Computed values

Q: What does PBE+D3(BJ) give for 1T-IrTe2 (+2.25% uniaxial strain along [11-20], other dimensions held)?
A: The average nearest-neighbour interatomic distance is 2.666 Å, the d_min(Ir–first shell) is 2.666 Å and the largest Ir–ligand distance in the first coordination shell is 2.670 Å.

Task: estimate the GGA-PBE result for GeTe (Pnma, no. 62).
Answer: average volume per atom 27.7 Å³/atom
When GeTe (Fm-3m) is measured, the volume is 27.16 Å³/atom (diffraction).